NbF5 in C2/m was studied in revPBE+D3, where its average volume per atom equals 16 Å³/atom. Experiment gives NbF5 (C2/m) a volume of 14.72 Å³/atom (diffraction). Within BLYP, Mn5Si3O12 in Ia-3d (remark: in its own antiferromagnetic order) is found to have a net spin moment of 0.0 Bohr magnetons per atom. pyrite-type NiSe2 in Pa-3 was studied in HSEsol, where its m_spin(Ni) equals 1.41 μ_B. Within PET-OMat (a learned potential that was trained on PBE), at its own relaxed structure and not DFT's, C15 ScAl2 in Fd-3m is found to have an average volume per atom of 18 Å³/atom. CsCu2I3 in Cmcm was studied in HSEsol, where its calculated E_gap equals 3.2 eV. Within AM05, CuN3 in I41/a (remark: it relaxed far from the starting structure) is found to have a calculated min. direct gap of 2.82 eV. Experiment gives it a band gap of 4.17 eV. perovskite YTiO3 was studied in r²SCAN+rVV10, where its c33 equals 300 GPa, its c44 equals 77.5 GPa and its c66 equals 102 GPa. B2 YRh in Pm-3m was studied in r²SCAN, where its formation enthalpy equals -0.9 eV atom⁻¹. In the lab, it shows a formation enthalpy of -152.2 kJ/mol, or -0.7887 eV/atom (powder, direct synthesis calorimetry at 1473 K). Within r²SCAN0, TiS3 in P21/m is found to have an average volume per atom of 19 Å³/atom. In the lab, it shows a volume of 18.12 Å³/atom (293 K, diffraction). AgGaTe2 in I-42d was studied in HSEsol, where its calculated min. direct gap equals 1.21 eV. In experiments on it, the band gap is 1.32 eV. euclase (BeAlSiO4(OH)) was studied in r²SCAN, where its E_coh equals 5.97 eV atom⁻¹. Within PBEsol, face-centered cubic Sr is found to have a c33 of 15.5 GPa, a c44 of 15.4 GPa and a c66 of 15.4 GPa. In the lab, Sr (Fm-3m) shows a C44 of 9.9 GPa (from measured phonon spectra). β-FeSi2 was studied in BEEF-vdW, where its net spin moment equals 0.0 Bohr magnetons per atom. AsSeI in P21/c (at the r2SCAN+rVV10 geometry) was studied in DD-r²SCANH with spin-orbit coupling, where its calculated E_gap equals 2.1 eV. Within revPBE+D3, full-Heusler Ru2VSi (remark: in its own antiferromagnetic order) is found to have a net spin moment of 0.0 Bohr magnetons per atom. cubic Laves phase LuAl2 in Fd-3m was studied in rev-vdW-DF2, where its cell length a equals 7.705 Å. Experiment gives it a = 7.743 Å (X-ray diffraction). Ba2TiGe2O8 in Cmm2 was studied in HSEsol, where its electronic part of the relative permittivity (εel) equals 3.15. siderite (FeCO3) in R-3c was studied in r²SCAN, where its average volume per atom equals 10 Å³/atom. In the lab, it shows a volume of 9.76 Å³/atom (diffraction). SrB6 in Pm-3m was studied in LAK, where its average volume per atom equals 11 Å³/atom. Within PBE0, ilmenite-type CoTiO3 (geometry: r2SCAN+U) is found to have a calculated min. direct gap of 4.47 eV. chlorargyrite (AgCl) was studied in PBE0 (remark: of the electrons alone, at long wavelengths), where its real part of the refractive index equals 2.02 and its birefringence magnitude equals 0.000. In the lab, it shows a refractive index of 1.98 (infrared window material). Within revTPSS, B2 CoAl is found to have a formation enthalpy of -0.6 eV atom⁻¹. Experiment gives it a formation enthalpy of -108 kJ/mol. Within PBE, V2AlC MAX phase is found to have a vL of 8.47 km/s, a transverse sound velocity of 5.22 km/s and a characteristic Debye temperature Θ of 748 K. In the lab, V2AlC (P63/mmc) shows a longitudinal speed of sound of 7.989 km/s (polycrystal, ultrasonic speeds of sound), a transverse speed of sound of 4.91 km/s (by ultrasonic pulse echo, on a polycrystal) and a Debye temperature of 681 K (211 MAX phase, calorimetric). wurtzite CdSe in P63mc was studied in r²SCAN+rVV10 (remark: the highest polar mode's), where its zone-center TO phonon frequency equals 169 cm⁻¹. As measured, CdSe (P63mc) has a zone-centre TO phonon of 172 cm⁻¹ (wurtzite, single crystal, E1). Within PBE0, LiMgVO4 in Cmcm is found to have a calculated E_gap of 6.0 eV. Experimentally, it has a band gap of 3.43 eV (powder, UV-Vis diffuse reflectance). Within LDA, AgSbO3 in Fd-3m is found to have a formation enthalpy of -1.2 eV atom⁻¹. Within TASK, trirutile-type NiTa2O6 (geometry: r2SCAN+U) is found to have a calculated min. direct gap of 2.63 eV. Within HSE06, monoclinic Cu6Sn5 is found to have a c33 of 137 GPa, a c44 of 36.9 GPa and a c66 of 42.1 GPa. BaMnF4 in Cmc21 was studied in r²SCAN, where its m_spin(Mn) equals 4.17 μ_B. As measured, it has an ordered moment of 4.8 μB (for Mn, neutron diffraction). Within vdW-DF2, Ti2Ag in I4/mmm is found to have an average volume per atom of 18 Å³/atom. Cr23C6 in Fm-3m was studied in vdW-DF-cx, where its net spin moment equals 0.0 Bohr magnetons per atom. Th7Rh3 in P63mc was studied in vdW-DF-cx, where its net spin moment equals 0.0 Bohr magnetons per atom.